Computed values

| formula | symmetry | system | expt. | method | remark | result |
|---|---|---|---|---|---|---|
| trigonal Mo2Se2TaTe4 | P3m1 | fixed Mo2VSe2Te4 cell | - | hybrid DFT (HSE06) | - | electronic DOS in a window of about ±0.2 eV centered on the Fermi energy 0.301 states/eV per atom |
| orthorhombic AgSc2Zn | Pmma | +1.5% (001) biaxial strain | - | DFT (r2SCAN) | - | calculated bandgap energy 0.00 eV |
| SrPb2SnTe3S | Pm | +1% uniaxial strain along [100] | - | PET-OMAD-S (machine-learned potential) | - | V/N 32.2 A^3/atom |
| purple plague (AuAl2) | Fm-3m | applied [001]–[110] shear of +3% | unstrained AuAl2 (Fm-3m): band gap = 0 eV (a metal, no gap) | DFT-LDA | - | calculated bandgap energy 0.00 eV |
| WRu3 | Pm-3m | - | - | DFT (r2SCAN) | - | calculated bandgap energy 0.00 eV |
| body-centered cubic tantalum | - | - | - | r2SCAN+SOC | - | electronic DOS in a window of about ±0.2 eV centered on the Fermi energy 1.312 states/eV per atom; mean magnitude of the group velocity on the Fermi surface 5.907 10⁵ m/s |
| GeSi5 | C222 | - | - | DFT (r2SCAN) | - | electron band mass 0.33 m_0 |
| monoclinic ruthenium tetroxide (RuO4) | C2/c | -1% (001) biaxial strain | - | r2SCAN+D3(BJ) | - | V/N 14.3 A^3/atom |
| monoclinic Hg2MgS3 | Cc | - | - | DFT (r2SCAN) | - | volumetric mass density 5.809 g/cc; mean nearest-neighbor separation 2.486 Å; lattice parameter a 7.142 Å; length of lattice vector b 12.37 Å; c-axis lattice parameter 7.166 Å; β (conventional cell) 109.6 degrees |
| triclinic C10H22MgN4O16P4 | P-1 | at 8 gigapascals | - | r2SCANh | - | calculated Eg^dir 5.292 eV |
| HfCoNiSi2 | Cccm | +1.2% biaxial strain in the (001) plane | - | AM05 | - | electronic DOS in a window of about ±0.2 eV centered on the Fermi energy 0.601 states/eV per atom |
| trigonal ordered In0.5Ga0.5P | P3m1 | - | In0.5Ga0.5P (alloy, F-43m): band gap = 1.9 eV (298 K, direct, random alloy (disordered Ga/In)) | GW (G0W0 from PBE) | - | calculated Eg^dir 1.410 eV |
| In2B4P3Sb3 | P3m1 | - | - | PET-OMAD-S (machine-learned potential) | - | incompressibility 72 GPa |
| monoclinic magnesium metagermanate (MgGeO3) | P2_1/m | -3% uniaxial strain parallel to [010] | unstrained MgGeO3 (Pbca): optical gap = 5.68 eV (polycrystal, 295 K, diffuse reflectance) | SCAN0 | - | calculated bandgap energy 6.46 eV |
| cubic Cd12V | Im-3 | - | - | AM05 | - | net magnetization 0.21 Bohr magnetons per atom |
| cubic CoInMgZr | F-43m | fixed MgZrIrIn cell | - | DFT (r2SCAN) | doubtful | elastic stiffness constant C11 21.99 GPa; elastic stiffness constant C12 -25.32 GPa; maximum local spin moment 0.661 μB |
| monoclinic CdMgO6Sn4 | Pm | - | - | MACE-MPA-0 (machine-learned potential) | - | formation energy per atom -1.50 eV/atom |
| rhombohedral As2Ga3In2Sb3 | R3m | - | - | DFT (r2SCAN) | - | formation energy per atom -0.26 eV/atom |
| rhombohedral AsCuK2PRb3 | R-3m | ordered R-3m structure with 100% unlike-atom pairs | - | DFT (PBEsol) | - | formation energy per atom -0.28 eV/atom |
| AgGe2P3 | Imm2 | - | - | DFT (r2SCAN) | - | volumetric mass density 4.582 g/cc; mean nearest-neighbor separation 2.335 Å; lattice parameter a 3.824 Å; length of lattice vector b 11.61 Å; c-axis lattice parameter 5.652 Å; Ag-site bond length averaged over the 4 nearest neighbours 2.465 Å |
| monoclinic Au3Cu3Pd2 | P2/m | - | - | DFT (r2SCAN) | - | Pd-site bond length averaged over the 12 nearest neighbours 2.751 Å |
| monoclinic AgCu5Ni2 | C2/m | +2% uniaxial strain parallel to [001] | - | DFT (r2SCAN) | - | lattice parameter a 16.74 Å; length of lattice vector b 2.560 Å; c-axis lattice parameter 4.504 Å; volumetric mass density 9.382 g/cc; mean nearest-neighbor separation 2.495 Å; shortest Cu nearest-neighbour distance 2.464 Å |
| Fe2Mn | C2/m | -1.5% uniaxial strain along [010] | - | DFT (PBEsol) | - | V/N 10.3 A^3/atom |
| rhombohedral ClGaS | R3m | - | - | HSE06+D3 | - | lattice parameter a 3.644 Å; c-axis lattice parameter 18.72 Å; volumetric mass density 3.175 g/cc; mean nearest-neighbor separation 2.186 Å; closest interatomic contact involving gallium 2.119 Å |
| trigonal CoNi2Si4W2 | P3m1 | - | - | PET-OMat-S (machine-learned potential) | - | shear modulus (VRH average) 51.72 GPa; aggregate Young's modulus Y (VRH) 141.3 GPa; elastic stiffness constant C11 220.7 GPa; elastic stiffness constant C12 139.7 GPa; elastic stiffness constant C13 155.3 GPa; elastic stiffness constant C33 252.8 GPa |
| FeRh4ZnSn2 | P4/mmm | - | - | MACE-MPA-0 (machine-learned potential) | not the ground state | formation energy per atom -0.40 eV/atom |
| CuBiO2 | P63/mmc | - | - | MACE-MPA-0 (machine-learned potential) | - | elastic stiffness constant C44 14.87 GPa; Voigt-Reuss-Hill Poisson ratio ν_VRH 0.380 |
| orthorhombic Cs2O2Pd | Immm | - | - | hybrid DFT (HSE06) | - | calculated bandgap energy 2.41 eV |
| trigonal Ga4GeSTe6 | P-3m1 | fixed GeIn4STe6 cell | - | OFR2 | - | electronic DOS in a window of about ±0.4 eV centered on the Fermi energy 0.456 states/eV per atom |
| Heusler Fe2MnSi | - | +2% (001) biaxial strain | - | PBEsol+DMFT | - | largest persistent d-electron local moment in the paramagnet 2.648 μB; largest equal-time local magnetic moment of any d shell 3.001 μB |
| orthorhombic Ba2MnSe4 | Fmmm | -3% uniaxial strain parallel to [100] | - | hybrid DFT (HSE06) | not the ground state | calculated bandgap energy 0.00 eV |
| Sc3GaAl3N7 | R3m | - | - | DFT (PBEsol) | - | V/N 9.7 A^3/atom |